First-principles data

According to EAM (force field), monoclinic Co2NiCu2 (No. 12) (uniaxial [010] strain of -1%) has a V/N of 11.3 Å³/atom.
According to DFT-LDA, trigonal SiGe3 (No. 156) ((0001) in-plane biaxial strain of +1.5%) has a calculated energy gap of 0.00 eV.
At the MS-PBEl level, MnFePtCo (Imm2) shows a density of states within about 0.4 eV of the Fermi energy of 0.935 states/eV per atom and a largest on-site spin moment of 3.199 μB.
According to SevenNet-0+D3(BJ) (machine-learned potential), triclinic C7H9NO2S (No. 1) has a V/N of 9.2 Å³/atom. As measured, it has a volume of 10.14 Å³/atom (295 K, diffraction).
According to PET-OMAD-S (machine-learned potential), tetragonal Zn8Ag (No. 139) has a stiffness matrix element C44 of 4.21 GPa and a ν (Hill average) of 0.470.
At the HSE06 hybrid DFT level, tetragonal CsKCa2Sb2 (No. 99) shows a calculated E_g (direct) of 2.144 eV and a median photon energy of the optical transitions of 4.129 eV.
At the DFT-LDA level, Hf3Ru (Pm-3n) shows a calculated energy gap of 0.00 eV.
According to DFT (PBEsol), tetragonal MnCo2PtNi4 (No. 123) has a stiffness matrix element C13 of 161.0 GPa, a stiffness matrix element C33 of 310.7 GPa, a stiffness matrix element C44 of 143.3 GPa, a largest on-site spin moment of 2.863 μB, a ν (Hill average) of 0.290 and a polycrystalline longitudinal sound velocity of 5.600 km s⁻¹.